First-principles data

AuIn2 [Fm-3m], +3.6% shear strain between [001] and [110] by DFT-r2SCAN -> mean NN distance 2.825 Å, minimum first-shell coordination distance d_min of In 2.825 Å, distance from In to its farthest first-shell neighbor 2.868 Å
Ba2NiF6 [P-3m1, trigonal] by PBEsol+U -> average volume per atom 13.9 Å³ per atom
tungsten disulphide [P-6m2, hexagonal], under an applied pressure of 1 GPa by DFT (LDA) -> theoretical Eg 1.00 eV [measured: WS2 (P-6m2): optical gap 2.02 eV (film, 1 layer, photoluminescence band centre)]
TaPt5 [P-62m] by DFT-PBEsol -> N(E) within ~0.2 eV of EF 0.686 states/eV per atom
CH4N2S [Pmc21] by rVV10 -> theoretical direct band gap 3.136 eV
PbCdF4 [P4/mmm, tetragonal] by DFT-HSE06 -> theoretical direct band gap 5.230 eV, harmonic mean of the directional hole effective masses 2.230 mₑ
ZrV5Cr2 [I4/mmm] by SevenNet-l3i5 (machine-learned potential) -> Hill-averaged shear modulus GH 29.09 GPa, Young's modulus (Voigt–Reuss–Hill average) 82.47 GPa, single-crystal elastic constant C11 242.6 GPa, single-crystal elastic constant C12 132.8 GPa, single-crystal elastic constant C13 128.8 GPa, single-crystal elastic constant C33 233.9 GPa
potassium tribromide [R-3m, rhombohedral] by DFT-HSE06 -> theoretical Eg 3.26 eV
C10H22MgN4O16P4 [P-1, triclinic] by rVV10 -> average volume per atom 9.2 Å³ per atom [measured: volume 9.42 Å³/atom (294 K, diffraction)]
InAl4P4As [R3m, rhombohedral] by PET-OMat-S (machine-learned potential) -> Hill-averaged shear modulus GH 41.20 GPa, Young's modulus (Voigt–Reuss–Hill average) 104.2 GPa, single-crystal elastic constant C11 135.5 GPa, single-crystal elastic constant C12 46.39 GPa, single-crystal elastic constant C13 38.13 GPa, single-crystal elastic constant C33 148.3 GPa
CuSiBiS [R3m, rhombohedral] by MACE-MPA-0+D3(BJ) (machine-learned potential) -> average volume per atom 22.5 Å³ per atom
MnPt2Co3 [C2/m, monoclinic] by DFT-PBEsol -> magnetic moment per atom 1.39 μB per atom